First-principles data

At the r²SCAN level, MnCo2Ge in Fm-3m (at 10 GPa) shows a cell parameter a of 5.605 Å, a density of 9.258 g/cm³, an average nearest-neighbour interatomic distance of 2.427 Å, a d_min(Ge–first shell) of 2.427 Å, a maximum first-shell bond length around germanium of 2.427 Å and a volume change of -4.172 %. As measured, MnCo2Ge (Fm-3m) at ambient pressure has a = 5.749 Å.
At the HSE level, ordered Cd0.25Hg0.25Zn0.5Se in P3m1, No. 156 shows a calculated energy gap of 1.06 eV.